How well do first-principles methods describe Y6NiI10 (P-1)?

### Volume
| source | value | notes |
|---|---|---|
| PET-OMat-S (machine-learned potential) | 38.49 Å³/atom | calculated |
| GGA-PBEsol | 35.38 Å³/atom | calculated |
| r2SCAN+rVV10 | 36.2 Å³/atom | calculated |
| GGA-PBE | 38.67 Å³/atom | calculated |
| experiment | 36.06 Å³/atom | 293 K, diffraction |